Simulation summary

Formula; Space group; Case; Method; Remark; Result; observed
Cd3BeSe3Te; P3m1, no. 156; -; PBEsol; -; "elastic constant C13 37.11 GPa; elastic constant C33 104.4 GPa; elastic constant C44 14.85 GPa; Poisson's ratio (Hill average) 0.348; longitudinal speed of sound in a polycrystal 3.734 km/s; transverse speed of sound in a polycrystal 1.804 km/s"; -
GaAl5N6; R3, no. 146; -; PBE; -; "elastic constant C13 93.57 GPa; elastic constant C33 362.9 GPa; elastic constant C44 106.6 GPa; Poisson's ratio (Hill average) 0.243; Vickers hardness (empirical estimate) 17.84 GPa; longitudinal speed of sound in a polycrystal 9.712 km/s"; -
TaMoC2; P4/mmm, no. 123; using the TaNbC2 cell parameters; PBEsol; -; "elastic constant C13 120.3 GPa; elastic constant C33 655.9 GPa; elastic constant C44 157.6 GPa; Poisson's ratio (Hill average) 0.235; longitudinal speed of sound in a polycrystal 6.974 km/s; transverse speed of sound in a polycrystal 4.105 km/s"; -
CdI2; P42/nmc, no. 137; using the HgI2 cell parameters; r²SCAN+D3(BJ); -; "elastic constant C13 10.69 GPa; elastic constant C33 15.53 GPa; elastic constant C44 7.58 GPa; Poisson's ratio (Hill average) 0.313"; unstrained CdI2 (CdI2 type, P-3m1): Poisson's ratio 0.305 (298 K, Hill average from single-crystal constants, Brillouin scattering)
GaScInN3; P3m1, no. 156; -; PBE; -; "elastic constant C13 86.48 GPa; elastic constant C33 372.4 GPa; elastic constant C44 83.69 GPa; Poisson's ratio (Hill average) 0.287; longitudinal speed of sound in a polycrystal 6.837 km/s; transverse speed of sound in a polycrystal 3.737 km/s"; -
TaWC; P3m1; -; PBEsol; -; "elastic constant C13 194.8 GPa; elastic constant C33 550.3 GPa; elastic constant C44 163.4 GPa; Poisson's ratio (Hill average) 0.257; longitudinal speed of sound in a polycrystal 5.754 km/s; transverse speed of sound in a polycrystal 3.290 km/s"; -
YSc2InN4; I-4m2, no. 119; -; PBE; -; "elastic constant C13 108.4 GPa; elastic constant C33 307.8 GPa; elastic constant C44 130.3 GPa; Poisson's ratio (Hill average) 0.225; longitudinal speed of sound in a polycrystal 7.610 km/s; transverse speed of sound in a polycrystal 4.533 km/s"; -
ScBi2AlO6; P-6m2, no. 187; -; r²SCAN; -; "elastic constant C13 131.8 GPa; elastic constant C33 236.5 GPa; elastic constant C44 87.69 GPa; Poisson's ratio (Hill average) 0.362; longitudinal speed of sound in a polycrystal 5.630 km/s; transverse speed of sound in a polycrystal 2.619 km/s"; -
VMoN2; R-3m, no. 166; -; PBE; doubtful; "elastic constant C13 297.3 GPa; elastic constant C33 384.3 GPa; elastic constant C44 151.5 GPa; Poisson's ratio (Hill average) 0.360; longitudinal speed of sound in a polycrystal 7.695 km/s; transverse speed of sound in a polycrystal 3.599 km/s"; -
CdGe2Cl6; P-3m1, no. 164; -; rVV10; -; "elastic constant C13 14.15 GPa; elastic constant C33 26.46 GPa; elastic constant C44 7.31 GPa; Poisson's ratio (Hill average) 0.305"; -
Li2TaSbO6; R3, no. 146; -; PBEsol; -; "elastic constant C13 98.06 GPa; elastic constant C33 289.6 GPa; elastic constant C44 124.0 GPa; Poisson's ratio (Hill average) 0.206; longitudinal speed of sound in a polycrystal 6.567 km/s; transverse speed of sound in a polycrystal 3.995 km/s"; -
Ga6PN5; P31m, no. 157; -; PBEsol; -; "elastic constant C13 79.99 GPa; elastic constant C33 334.0 GPa; elastic constant C44 76.67 GPa; Poisson's ratio (Hill average) 0.263; Vickers hardness (empirical estimate) 13.71 GPa; longitudinal speed of sound in a polycrystal 7.029 km/s"; -
MgZnSn2O6; R3, no. 146; -; r²SCAN; -; "elastic constant C13 92.08 GPa; elastic constant C33 236.5 GPa; elastic constant C44 53.50 GPa; Poisson's ratio (Hill average) 0.316; longitudinal speed of sound in a polycrystal 6.434 km/s; transverse speed of sound in a polycrystal 3.337 km/s"; -
InAl3O6; R3, no. 146; -; PBE; -; "elastic constant C13 99.65 GPa; elastic constant C33 341.2 GPa; elastic constant C44 94.41 GPa; Poisson's ratio (Hill average) 0.271; longitudinal speed of sound in a polycrystal 8.320 km/s; transverse speed of sound in a polycrystal 4.666 km/s"; -
HfSeTe; P3m1; -; PBE+D3(BJ); -; "elastic constant C13 11.33 GPa; elastic constant C33 47.73 GPa; elastic constant C44 16.15 GPa; Poisson's ratio (Hill average) 0.201"; -
WMoO4; P-6m2, no. 187; -; PBE+D3(BJ); -; "elastic constant C13 9.86 GPa; elastic constant C33 59.05 GPa; elastic constant C44 10.64 GPa; Poisson's ratio (Hill average) 0.267"; -
ScAlO3; R3c, no. 161; -; PBEsol; -; "elastic constant C13 99.52 GPa; elastic constant C33 251.1 GPa; elastic constant C44 104.1 GPa; Poisson's ratio (Hill average) 0.269; longitudinal speed of sound in a polycrystal 8.951 km/s; transverse speed of sound in a polycrystal 5.029 km/s"; ScAlO3 (perovskite, Pnma): longitudinal speed of sound 10.08 km/s (isotropic aggregate value), transverse speed of sound 5.72 km/s (isotropic aggregate)
RbLuAsI; R3m, no. 160; -; PBEsol; -; "elastic constant C13 15.68 GPa; elastic constant C33 48.22 GPa; elastic constant C44 14.88 GPa; Poisson's ratio (Hill average) 0.262; longitudinal speed of sound in a polycrystal 2.947 km/s; transverse speed of sound in a polycrystal 1.674 km/s"; -
CNb2; P-3m1, no. 164; -; PBEsol; -; "elastic constant C13 129.3 GPa; elastic constant C33 429.3 GPa; elastic constant C44 33.38 GPa; Drude plasma energy (mean over directions) 3.208 eV; Drude plasma energy (in the basal plane) 3.208 eV; resistivity times mean free path, ρλ (mean over directions) 18.96 10⁻¹⁶ Ω m²"; -
SnSi4C5; I-4m2, no. 119; -; GFN1-xTB (tight binding); -; "elastic constant C13 134.3 GPa; elastic constant C33 298.2 GPa; elastic constant C44 142.0 GPa; Poisson's ratio (Hill average) 0.247; Vickers hardness (empirical estimate) 18.07 GPa; longitudinal speed of sound in a polycrystal 9.263 km/s"; -
BeZnSeTe; P3m1, no. 156; -; PBEsol; -; "elastic constant C13 32.37 GPa; elastic constant C33 134.8 GPa; elastic constant C44 26.97 GPa; Poisson's ratio (Hill average) 0.279; longitudinal speed of sound in a polycrystal 4.405 km/s; transverse speed of sound in a polycrystal 2.440 km/s"; -
BaNa2S2; P-3m1, no. 164; -; PBE; -; "elastic constant C13 22.61 GPa; elastic constant C33 55.15 GPa; elastic constant C44 23.31 GPa; Poisson's ratio (Hill average) 0.250; longitudinal speed of sound in a polycrystal 4.529 km/s; transverse speed of sound in a polycrystal 2.617 km/s"; -
YLiOSe; P3m1, no. 156; -; PBE; -; "elastic constant C13 19.45 GPa; elastic constant C33 205.8 GPa; elastic constant C44 7.02 GPa; Poisson's ratio (Hill average) 0.383"; -
ZnSiN2; R-3m, no. 166; -; optB88-vdW; -; "elastic constant C13 70.26 GPa; elastic constant C33 447.4 GPa; elastic constant C44 57.15 GPa; Poisson's ratio (Hill average) 0.270; longitudinal speed of sound in a polycrystal 8.108 km/s; transverse speed of sound in a polycrystal 4.550 km/s"; -
LiZn2; P6/mmm, no. 191; -; revPBE; -; "elastic constant C13 13.24 GPa; elastic constant C33 97.36 GPa; elastic constant C44 14.46 GPa; Poisson's ratio (Hill average) 0.252; longitudinal speed of sound in a polycrystal 4.284 km/s; transverse speed of sound in a polycrystal 2.468 km/s"; -
CsRbMgSe2; P-4m2, no. 115; -; PBEsol; -; "elastic constant C13 16.27 GPa; elastic constant C33 41.39 GPa; elastic constant C44 9.91 GPa; Poisson's ratio (Hill average) 0.326; longitudinal speed of sound in a polycrystal 3.114 km/s; transverse speed of sound in a polycrystal 1.582 km/s"; -
In2Te5; I4/m, no. 87; -; PBEsol; -; "elastic constant C13 8.45 GPa; elastic constant C33 53.89 GPa; elastic constant C44 12.16 GPa; Poisson's ratio (Hill average) 0.192; longitudinal speed of sound in a polycrystal 2.542 km/s; transverse speed of sound in a polycrystal 1.569 km/s"; -
HfVN2; P-6m2, no. 187; -; optB88-vdW; -; "elastic constant C13 143.4 GPa; elastic constant C33 593.6 GPa; elastic constant C44 112.1 GPa; Poisson's ratio (Hill average) 0.274; longitudinal speed of sound in a polycrystal 6.676 km/s; transverse speed of sound in a polycrystal 3.725 km/s"; -
Sc3Y2GaN6; R3, no. 146; -; PBE; -; "elastic constant C13 97.90 GPa; elastic constant C33 134.4 GPa; elastic constant C44 97.54 GPa; Poisson's ratio (Hill average) 0.331; longitudinal speed of sound in a polycrystal 6.671 km/s; transverse speed of sound in a polycrystal 3.353 km/s"; -
Ti; P6/mmm, no. 191; -; PBEsol; -; "elastic constant C13 57.84 GPa; elastic constant C33 261.0 GPa; elastic constant C44 56.23 GPa; Poisson's ratio (Hill average) 0.272; longitudinal speed of sound in a polycrystal 6.508 km/s; transverse speed of sound in a polycrystal 3.643 km/s"; "C13 60.8 GPa (300 K, measured polycrystal stiffness), C33 228.4 GPa (300 K, measured polycrystal stiffness), C44 70.5 GPa (300 K, measured polycrystal stiffness); Ti (P63/mmc): Poisson's ratio 0.34 (>99% purity), longitudinal speed of sound 6.07 km/s (polycrystal, 295 K), transverse speed of sound 3182 m/s (293 K)"
Al2PAs; R3m, no. 160; -; PBE; -; "elastic constant C13 37.32 GPa; elastic constant C33 149.4 GPa; elastic constant C44 38.28 GPa; Poisson's ratio (Hill average) 0.257; Vickers hardness (empirical estimate) 6.543 GPa; longitudinal speed of sound in a polycrystal 6.649 km/s"; -
ZnIn2S4; I-4, no. 82; -; PBE+D3; -; "elastic constant C13 31.13 GPa; elastic constant C33 57.23 GPa; elastic constant C44 29.96 GPa; Poisson's ratio (Hill average) 0.278; longitudinal speed of sound in a polycrystal 4.043 km/s; transverse speed of sound in a polycrystal 2.241 km/s"; -